PBEsol gives SnPtAu2 in No. 225 a volume of 17.7 Å³/atom.
PET-OMat-S (machine-learned potential) gives HfSiO4 in F-43m (-1.2% uniaxial strain along [111]) a volume of 23.3 Å³/atom. As measured, unstrained HfSiO4 (I41/amd) has a volume of 10.73 Å³/atom (diffraction).
PET-OMat-S (machine-learned potential) gives ordered In0.75Ga0.25Te0.875S0.125 in No. 38 (uniaxial strain ε = +2% along [100]) a volume of 32.0 Å³/atom.
MACE-MPA-0 (machine-learned potential) gives Na2BaNBr in P4/mmm (+1% biaxial strain in the (110) plane) a volume of 26.9 Å³/atom.
PBEsol+D3(BJ) gives rock-salt CuCl a volume of 15.2 Å³/atom. Measurements on CuCl (P63mc) find a volume of 21.25 Å³/atom (diffraction).
rigid-ion Morse (force field) gives ordered Ba0.5Sr0.5TiO3 in No. 160 ((0001) biaxial strain, ε = -2.4%) (remark: doubtful) a volume of 12.0 Å³/atom.
PBEsol gives AlGaO3 in No. 161 (uniaxial strain ε = -3% along [0001]) a volume of 9.1 Å³/atom.
PBEsol gives AuCuHg2Si2 in F222 (at 10 GPa) a volume of 16.3 Å³/atom.
Stillinger-Weber (force field) predicts that Hg2SSe in Cm (+1.2% biaxial strain in the (001) plane) has a volume of 26.9 Å³/atom.
PET-OMat-S (machine-learned potential) gives Sn3Se2Te in No. 164 a volume of 29.4 Å³/atom.
MACE-MPA-0 (machine-learned potential) predicts that NiPtMnFe in No. 47 ((001) biaxial strain, ε = +1%) has a volume of 13.2 Å³/atom.
PBE gives Al2Ru in No. 139 ((001) biaxial strain, ε = -1%) a volume of 13.8 Å³/atom.
PET-OMAD-S+D3(BJ) (machine-learned potential) gives Al5InP6 in No. 156 a volume of 20.7 Å³/atom.
SCAN predicts that beta-quartz SiO2 ((10-10) biaxial strain, ε = +1%) has a volume of 13.7 Å³/atom. Experimentally, unstrained SiO2 (P6222) has a volume of 13.23 Å³/atom (diffraction).
PBE predicts that Ru2TiCrO8 in No. 10 (remark: doubtful) has a volume of 10.4 Å³/atom.
GFN1-xTB (tight binding) predicts that Ti4CN3 in P4/mmm (+2% uniaxial strain along [001]) has a volume of 9.4 Å³/atom.